First-principles data

Task: estimate the LDA result for PdPt5Ag2 (Immm, no. 71) (under uniaxial strain of +0.8% in the [001] direction).
Answer: density of states N(E) averaged over approximately EF ± 0.2 eV 0.982 states/eV per atom

Task: estimate the MGGAC result for BaPtCu (P-6m2).
Answer: density of states N(E) averaged over approximately EF ± 0.2 eV 0.364 states/eV per atom and average Fermi velocity 6.474 10⁵ m/s

Task: estimate the r²SCAN result for TaVSn (Imma, no. 74).
Answer: density of states N(E) averaged over approximately EF ± 0.2 eV 0.637 states/eV per atom

Q: What does LDA give for CaCu2Sn (R-3m, no. 166)?
A: The density of states N(E) averaged over approximately EF ± 0.2 eV is 0.268 states/eV per atom.

Q: What does r²SCAN give for Pd3Au (I4/mmm) (-0.75% biaxial strain in the (100) plane)?
A: The density of states N(E) averaged over approximately EF ± 0.2 eV is 1.490 states/eV per atom, the average Fermi velocity is 2.453 10⁵ m/s, the energy difference ΔE with respect to the unstrained lattice is 0.435 meV/atom and the average in-plane stress (tensile positive) is -0.706 GPa.

Task: estimate the WC result for Au2SnCuIn2 (P-4m2).
Answer: density of states N(E) averaged over approximately EF ± 0.2 eV 0.374 states/eV per atom

Q: What does PBEsol give for TiAs (P-6m2, no. 187) ((0001) biaxial strain, ε∥ = -3%, ε⊥ = 0)?
A: The density of states N(E) averaged over approximately EF ± 0.2 eV is 0.847 states/eV per atom, the average Fermi velocity is 2.599 10⁵ m/s, the spin polarization near the Fermi level is -24.57 %, the largest local magnetic moment (spin contribution) is 0.453 μB, the energy difference ΔE with respect to the unstrained lattice is 24.38 meV/atom and the average in-plane stress (tensile positive) is -7.928 GPa.

Task: estimate the HSE12s result for LuIr (P63/mmc, no. 194).
Answer: density of states N(E) averaged over approximately EF ± 0.2 eV 0.424 states/eV per atom and average Fermi velocity 4.093 10⁵ m/s

Task: estimate the PBEsol result for Pb4SiGe3 (P3m1) (-0.75% biaxial strain in the (10-10) plane).
Answer: density of states N(E) averaged over approximately EF ± 0.2 eV 0.188 states/eV per atom, energy difference ΔE with respect to the unstrained lattice 0.925 meV/atom and average in-plane stress (tensile positive) -0.634 GPa

Task: estimate the PBEsol result for Ti2Cd (I4/mmm, no. 139).
Answer: density of states N(E) averaged over approximately EF ± 0.2 eV 0.649 states/eV per atom and average Fermi velocity 2.878 10⁵ m/s

Q: What does HSE06 give for NbWSiC3 (P3m1, no. 156) (+1.6% equibiaxial strain in (10-10))?
A: The density of states N(E) averaged over approximately EF ± 0.2 eV is 0.288 states/eV per atom, the energy difference ΔE with respect to the unstrained lattice is 9.500 meV/atom and the average in-plane stress (tensile positive) is 7.519 GPa.

Q: What does HISS give for AuSn2 (R-3m, no. 166) (remark: doubtful)?
A: The density of states N(E) averaged over approximately EF ± 0.2 eV is 0.459 states/eV per atom and the average Fermi velocity is 10.90 10⁵ m/s.

Task: estimate the BEEF-vdW result for PtNi2Ge3 (P4/mmm).
Answer: density of states N(E) averaged over approximately EF ± 0.2 eV 0.558 states/eV per atom

Q: What does HISS give for CsCl-type NiMn?
A: The density of states N(E) averaged over approximately EF ± 0.2 eV is 0.119 states/eV per atom, the spin polarization near the Fermi level is 100 % and the largest local magnetic moment (spin contribution) is 4.140 μB.

Task: estimate the r²SCAN result for YGa2Si2 (C2/m).
Answer: density of states N(E) averaged over approximately EF ± 0.2 eV 0.404 states/eV per atom, isotropically averaged Drude plasma energy 6.091 eV and direction-averaged ρλ 11.45 10⁻¹⁶ Ω m²

Task: estimate the LDA result for MoIn (P21/m).
Answer: density of states N(E) averaged over approximately EF ± 0.2 eV 0.655 states/eV per atom and average Fermi velocity 4.547 10⁵ m/s

Q: What does r²SCAN give for NbMnRuIr (F-43m, no. 216) ((111) biaxial strain, ε∥ = +1%, ε⊥ = 0)?
A: The density of states N(E) averaged over approximately EF ± 0.2 eV is 0.179 states/eV per atom, the average Fermi velocity is 4.959 10⁵ m/s, the spin polarization near the Fermi level is 1.57 %, the largest local magnetic moment (spin contribution) is 4.075 μB, the energy difference ΔE with respect to the unstrained lattice is 5.115 meV/atom and the average in-plane stress (tensile positive) is 5.311 GPa.

Q: What does PBEsol give for Zr2Cu3Si (R-3m)?
A: The density of states N(E) averaged over approximately EF ± 0.2 eV is 0.883 states/eV per atom, the spin polarization near the Fermi level is 9.76 %, the Voigt–Reuss–Hill shear modulus is 75.26 GPa, the Hill-averaged Young's modulus is 193.8 GPa, the elastic constant C11 is 255.1 GPa and the elastic constant C12 is 106.5 GPa.

Q: What does MVS give for TiTaSi (P4/nmm)?
A: The density of states N(E) averaged over approximately EF ± 0.2 eV is 0.510 states/eV per atom.

Q: What does r²SCAN give for CaLiScIn (F-43m, no. 216)?
A: The density of states N(E) averaged over approximately EF ± 0.2 eV is 0.639 states/eV per atom and the average Fermi velocity is 3.414 10⁵ m/s.

Q: What does OFR2 give for Cu2AlSi2 (P-3m1, no. 164)?
A: The density of states N(E) averaged over approximately EF ± 0.2 eV is 0.350 states/eV per atom.

Task: estimate the PBEsol result for NiZn3 (I4/mmm).
Answer: density of states N(E) averaged over approximately EF ± 0.2 eV 0.285 states/eV per atom, average Fermi velocity 7.965 10⁵ m/s, isotropically averaged Drude plasma energy 6.377 eV, Drude ħω_p (ab-plane component) 6.956 eV, Drude plasma energy ħω_p along the c axis 5.022 eV and direction-averaged ρλ 10.31 10⁻¹⁶ Ω m²

Q: What does LAK give for Hf2PdCu (P4/mmm)?
A: The density of states N(E) averaged over approximately EF ± 0.2 eV is 0.838 states/eV per atom and the average Fermi velocity is 3.578 10⁵ m/s.

Q: What does HSE06 give for Ba2Al3Sn (Pmm2)?
A: The density of states N(E) averaged over approximately EF ± 0.2 eV is 0.381 states/eV per atom.

Task: estimate the MS-PBEl result for Ge2Si3C3 (P3m1, no. 156).
Answer: density of states N(E) averaged over approximately EF ± 0.2 eV 0.222 states/eV per atom

Q: What does r²SCAN+SOC give for TaNb2Mo5 (I4/mmm, no. 139)?
A: The density of states N(E) averaged over approximately EF ± 0.2 eV is 0.478 states/eV per atom.

Q: What does PBEsol give for Heusler MnPd2In?
A: The density of states N(E) averaged over approximately EF ± 0.2 eV is 0.474 states/eV per atom, the average Fermi velocity is 7.042 10⁵ m/s, the spin polarization near the Fermi level is -22.24 % and the largest local magnetic moment (spin contribution) is 3.867 μB.
Measurements on MnPd2In (Fm-3m) find an ordered moment of 4.3 μB (powder, for Mn, neutron diffraction).

Task: estimate the r²SCAN result for Sc3AlSi2 (Immm, no. 71) (+3.38% shear deformation between [100] and [010]).
Answer: density of states N(E) averaged over approximately EF ± 0.2 eV 0.549 states/eV per atom, energy difference ΔE with respect to the unstrained lattice 7.015 meV/atom and shear stress component 3.543 GPa

Q: What does LDA give for NiAs-type SnCu (+1.2% equibiaxial strain in (10-10))?
A: The density of states N(E) averaged over approximately EF ± 0.2 eV is 0.337 states/eV per atom and the average Fermi velocity is 11.51 10⁵ m/s.

Q: What does r²SCAN give for IrCu7 (P4/mmm)?
A: The density of states N(E) averaged over approximately EF ± 0.2 eV is 0.431 states/eV per atom.

Q: What does HSE06 give for Sr2Ru2NiIrAs4 (C222, no. 21) (-3.6% equibiaxial strain in (010))?
A: The density of states N(E) averaged over approximately EF ± 0.2 eV is 0.297 states/eV per atom, the energy difference ΔE with respect to the unstrained lattice is 32.07 meV/atom and the average in-plane stress (tensile positive) is -7.788 GPa.

Q: What does r²SCAN give for CuZnGa (P-62m) (on the lattice of IrZnGa) (remark: doubtful)?
A: The density of states N(E) averaged over approximately EF ± 0.2 eV is 0.241 states/eV per atom.